First-principles data

rev-vdW-DF2 predicts that HgMoF$_{6}$ (R$\bar{3}$m) has a crystal density of 4.677 g/cm³, a mean NN distance of 2.030 Å and a shortest interatomic distance involving Mo of 1.859 Å.

HSEsol predicts that C$_{18}$H$_{14}$O$_{2}$Se$_{2}$ (P$\bar{1}$) (at 4 GPa) has a calculated electronic band gap of 0.8 eV.

WC predicts that B$_{4}$NP$_{2}$As (P3m1) has a cell volume per atom of 11 A^3/atom.

Experimentally, Fe3Sn (P63/mmc) has an ordered moment of 2.27 μB (single crystal, for Fe, 2 K, SQUID saturation magnetisation per Fe). HSE06 hybrid DFT predicts that Fe3Sn (P63/mmc) has a DOS within ~0.2 eV of E$_{F}$ of 0.297 states/eV per atom, a spin polarization around the Fermi energy of -26.20 % and a largest local magnetic moment (spin contribution) of 3.087 μB.

MACE-MPA-0 (machine-learned potential) predicts that ZrPd$_{5}$Ga (P4/mmm) has a formation energy per atom of -0.7 eV atom⁻¹.

PET-OMat-S (machine-learned potential) gives Sn$_{2}$PbCdS$_{4}$ (Cmmm) a wavenumber of the lowest-lying optical phonon at the Brillouin zone centre (negative if imaginary) of -64.88 1/cm.

r2SCAN meta-GGA gives TaRuCoAl (Pmmm) a net magnetic moment μ of 0.2 μB per atom.

rev-vdW-DF2 gives Ta$_{3}$MoSe$_{8}$ (Imm2) (uniaxial [100] strain of +1%) a cell volume per atom of 22 A^3/atom.

HSE06+D3(BJ) predicts that ordered HfTaS0.5Se3.5 (P3m1) has a DOS within ~0.4 eV of E$_{F}$ of 0.285 states/eV per atom.

DFT (PBEsol) gives BaCeCo$_{2}$O$_{6}$ (P4/mmm) (at 4 GPa) a cell volume per atom of 11 A^3/atom.

HSE06+D3(BJ) gives SnSeTe (P1) a calculated minimum direct band gap of 0.708 eV.

DFT (PBEsol) predicts that Ga2AlP3 (Cm) has a calculated electronic band gap of 1.4 eV.